First-principles data

Q: What does PBE+U give for orthorhombic KYMnO4 in Pbcm?
A: The formation energy from the elements is -2.62 eV/atom.

Task: estimate the MS2 result for tetragonal TiTaW2 in P4/mmm.
Answer: mean atomic volume 16.0 Å^3/atom

Q: What does MACE-MPA-0+D3(BJ) (machine-learned potential) give for rhombohedral In2NP in R3m?
A: The formation energy from the elements is 0.03 eV/atom.

Q: What does PET-OMAD-S+D3(BJ) (machine-learned potential) give for monoclinic Ga3AlP3As in Cm (+1.6% biaxial strain parallel to (001))?
A: The strain energy per atom is 3.748 meV per atom and the average of the two in-plane principal stresses (tension taken as positive) is 1.806 GPa.

Q: What does PET-OMat-S (machine-learned potential) give for trigonal CoCuAl in P3m1?
A: The formation energy from the elements is -0.03 eV/atom.

Task: estimate the r²SCAN result for tetragonal PbCaZr2O6 in P4/mmm.
Answer: calculated band gap 3.25 eV

Q: What does revTPSS give for rhombohedral RuRh in R-3m (-1.5% biaxial strain parallel to (11-20)) (remark: doubtful: the average over energy may be far from the value at the Fermi level itself, and can even change the other way)?
A: The near-Fermi-level density of states (DOS, window half-width ≈ 0.2 eV) is 0.987 states/eV per atom.

Q: What does PBEsol give for natisite-type Li2TiSiO5?
A: The effective mass of electrons is 2.00 m0.

Task: estimate the LDA result for hexagonal B2NAs in P-6m2.
Answer: calculated direct band gap 0.551 eV

Task: estimate the WC result for HfTiB4 in P6/mmm (+2.4% uniaxial strain along [0001]).
Answer: near-Fermi-level density of states (DOS, window half-width ≈ 0.2 eV) 0.117 states/eV per atom, strain energy per atom 6.523 meV per atom and stress along the uniaxial loading direction (positive for tension) 9.720 GPa

Q: What does PBE give for B2 ScRu in Pm-3m (at 4 GPa)?
A: The mean atomic volume is 16.1 Å^3/atom.
In experiments on ScRu (Pm-3m) at ambient pressure, the volume is 16.43 Å³/atom (diffraction).

Task: estimate the PET-MAD-S 1.6 (machine-learned potential) result for orthorhombic HfTa2Ge6 in C222 (-2% biaxial strain parallel to (100)).
Answer: mean atomic volume 15.9 Å^3/atom

Task: estimate the PBEsol result for BaMo6S8 in R-3 (-0.8% biaxial strain in the (0001) plane) (remark: doubtful).
Answer: near-Fermi-level density of states (DOS, window half-width ≈ 0.4 eV) 0.468 states/eV per atom

Task: estimate the MS2 result for cubic Si7C in P-43m (-4.5% biaxial strain parallel to (001)).
Answer: near-Fermi-level density of states (DOS, window half-width ≈ 0.2 eV) 0.066 states/eV per atom, strain energy per atom 54.40 meV per atom and average of the two in-plane principal stresses (tension taken as positive) -11.53 GPa

Task: estimate the r²SCAN result for HgZnTe2 in R3m (on the lattice of CdZnTe2).
Answer: mean nearest-neighbour (NN) spacing 2.713 Å and ⟨d_NN⟩ (Hg site, 4-fold coordination) 2.807 Å

Task: estimate the MACE-MPA-0 (machine-learned potential) result for orthorhombic BaSr2Hf3O9 in Cmmm (remark: without LO-TO splitting).
Answer: highest phonon wavenumber at q = 0 (without LO–TO splitting) 792 cm-1

Task: estimate the PBE+U result for orthorhombic Mg4Ni6O13 in Fmm2.
Answer: unit cell dimension a 12.03 Å, length of lattice vector b 12.04 Å and lattice parameter c 8.498 Å

Q: What does PBE give for Sr2CaMoO6 in Fm-3m?
A: The mean atomic volume is 14.4 Å^3/atom.
In experiments on Sr2CaMoO6 (P21/c), the volume is 13.79 Å³/atom (diffraction).

Q: What does GFN1-xTB (tight binding) give for rutile RuO2 (-1.2% biaxial strain parallel to (001))?
A: The strain energy per atom is 2.486 meV per atom and the average of the two in-plane principal stresses (tension taken as positive) is -3.758 GPa.

Task: estimate the PBEsol result for trigonal NbMoN2 in P-3m1.
Answer: unit cell dimension a 2.865 Å, lattice parameter c 5.716 Å, calculated density 8.862 g/cc, mean nearest-neighbour (NN) spacing 2.176 Å, shortest Nb–X distance (X in the first shell) 2.207 Å and longest Nb bond length in the first coordination shell 2.207 Å

Q: What does PBEsol give for orthorhombic Ga2S2Se in Imm2 (+2.4% biaxial strain parallel to (100)) (remark: without LO-TO splitting)?
A: The highest phonon wavenumber at q = 0 (without LO–TO splitting) is 326 cm-1.

Task: estimate the PBEsol result for monoclinic Hf2Zr3TiN6 in Cm (+1.5% (001) biaxial strain, out-of-plane dimension fixed).
Answer: calculated band gap 0.00 eV

Q: What does PBEsol give for BaNi2Ge2 in I4/mmm?
A: The near-Fermi-level density of states (DOS, window half-width ≈ 0.2 eV) is 0.631 states/eV per atom.

Q: What does PBE+D3(BJ) give for TiVI6 in P-31m (+1% uniaxial strain along [0001], other dimensions held)?
A: The net spin moment is 0.33 μB per atom.